Simulation summary

We ran mTASK on Rb2LiScCl6 (Fm-3m) and found that its calculated band gap is 5.47 eV.

We ran MS0 on MoAs2 (Cmc2_1) and found that its average DOS within approximately ±0.2 eV of the Fermi level is 0.160 states/eV per atom.

Experiment gives NaNbO3 (R-3) a volume of 12.83 Å³/atom (diffraction). When ilmenite-type NaNbO3 (R-3) is calculated with r²SCAN, the volume per atom is 12.8 Å3/atom.

We ran optB88-vdW on Rb4HClBr2 (P2/m) and found that its Hill-averaged shear modulus G_H is 7.88 GPa, its aggregate Young's modulus Y (VRH) is 20.16 GPa, its polycrystalline Poisson's ratio ν (Hill average) is 0.279, its longitudinal acoustic velocity (polycrystalline average) is 2.895 km/s and its polycrystalline shear wave velocity is 1.603 km/s.

We ran HSE on CaPt2B2C (I4/mmm) and found that its calculated band gap is 0.00 eV.

When HfAs2O6F2 (P-3m1) is calculated with HSE06+D3, the volume per atom is 15.3 Å3/atom.

When ordered Ga0.5Al0.5P (R-3m) (biaxial ε_∥ = +2%, (0001) plane) is calculated with r²SCAN (remark: without LO-TO splitting), the ω_max(Γ) is 460 1/cm.

When ordered In0.5Al0.5P0.25As0.75 (P-4m2) is calculated with GW (G₀W₀@r²SCAN), the calculated band gap is 1.77 eV.

We ran GGA-PBEsol on CuGaC4P4 (P-43m) and found that its formation energy is 1.21 eV atom⁻¹.

When ordered FrBa0.5Sr0.5F3 (Fm-3m) is calculated with HSE, the calculated lowest direct band-gap energy E_dir is 7.438 eV.

When Ca2Y2AgAuTe6 (Amm2) is calculated with GGA-PBEsol (remark: without LO-TO splitting), the ω_max(Γ) is 178 1/cm.

We ran PET-OMat-S (machine-learned potential) on B2AsSb (P-4m2) (+4.5% shear strain between [100] and [001]) and found that its mean phonon thermal conductivity κ_ph at a temperature of 300 K is 235.1 W/mK, its κ_lat ⊥ c at 300 K is 267.2 W/mK, its κ_L along the c axis at 300 K is 170.9 W/mK and its mean κ_lat of the monoisotopic crystal at T = 300 K is 292.3 W/mK.